* Be3CdMg3S7 in R3m: r2SCAN meta-GGA volume 19.3 Å³ per atom
* GaAl5P5As in P3m1, -3.6% biaxial strain in the (0001) plane: PET-OMAD-S (machine-learned potential) volume 19.7 Å³ per atom
* Cd2Mn2SSe3 in P1, +1.2% uniaxial strain along [001]: DFT (PBEsol) volume 24.9 Å³ per atom
* Fe6TlGe in P4/mmm: PET-OMat-S (machine-learned potential) volume 13.1 Å³ per atom
* CdCu2SiS4 in Aem2: DFT (PBEsol) volume 18.9 Å³ per atom [expt.: CdCu2SiS4 (Pmn21): volume 19.24 Å³/atom (diffraction)]
* AgRaSH in P4/nmm: r2SCAN meta-GGA volume 22.4 Å³ per atom
* Hg2Zn3Se4Te in Imm2: DFT (PBEsol) volume 26.0 Å³ per atom
* Li2Ta2Se3S in P3m1: DFT (PBEsol) volume 17.0 Å³ per atom